Calculated properties

Compound, Space group, Case, expt., Theory, Remark, Result
BaLu2Se4, "Pnma, orthorhombic", -, "volume = 27.54 Å³/atom (293 K, diffraction)", r²SCAN+rVV10, -, average volume per atom 27 Å^3/atom
BaPd3Sn2, "P6mm, hexagonal", (10-10) slab, -, r²SCAN, perhaps lowered by a distortion, γ_surf 0.9 J m⁻²
Sc5Te2, "Cmcm, orthorhombic", -, -, r²SCAN+rVV10, -, particle elongation (Gibbs–Wulff construction) 1.1; degree of flatness of the equilibrium particle shape 1.05; fractional area of the dominant set of symmetry-equivalent faces on the Wulff polyhedron 36 %; mean specific surface energy of the Wulff polyhedron 1.10 J m⁻²; energy of formation for a particle 5 nanometres in size -0.575 eV per atom; sphericity (Wulff construction) 0.95
SrCdGeS4, "Ama2, orthorhombic", -, -, r²SCAN, -, average volume per atom 25 Å^3/atom
Ag3InF6, "P21/c, monoclinic", (001) slab, -, r²SCAN, -, valence band maximum below the vacuum level 6.5 eV
BiTiNbO6, "P1, triclinic", -, -, r²SCAN+U, -, average volume per atom 13 Å^3/atom
9R-BaMnO3, -, -, -, HSE06, -, theoretical VBM–CBM gap 3.6 eV
K2Hf2O5, Pnna, -, -, r²SCAN, -, ρ 6.33 g cm⁻³; formation energy ΔEcp relative to the most competing phases 5 meV/atom; cohesive energy Ec 6.30 eV per atom
γ-Fe2WO6, -, -, -, r²SCAN, -, incompressibility 199 GPa
ordered ZnSn0.5Si0.5N2, "Pmn21, orthorhombic", -, -, HSE06, -, hole Fermi surface complexity factor (HSE06) 3.3; HSE06 hole effective mass along the lightest direction 0.47 m₀; mh* in the heaviest direction (HSE06) 7.72 m₀; HSE06 minimum direct VB1–VB2 splitting near the VBM 0.06 eV; assured hole Fermi surface complexity factor (HSE06) 3.3; assured hole DOS mass mdh calculated with the HSE06 hybrid functional 2.54 m₀
Sr3GeO, Pnma, O vacancy, -, the study of a defect in DD-RSH-CAM (with r²SCAN+rVV10's lattice and size correction), -, distance of the deepest anion-vacancy transition level from the closest band edge in DD-RSH-CAM 0.26 eV; depth of the defect donor level below the conduction band edge (DD-RSH-CAM functional) 0.26 eV
CaRhIn2, Pnma, -, -, r²SCAN, -, particle elongation (Gibbs–Wulff construction) 1.04; degree of flatness of the equilibrium particle shape 1.14; fractional area of the dominant set of symmetry-equivalent faces on the Wulff polyhedron 23 %; mean specific surface energy of the Wulff polyhedron 0.99 J m⁻²; energy of formation for a particle 5 nanometres in size -0.462 eV per atom; sphericity (Wulff construction) 0.97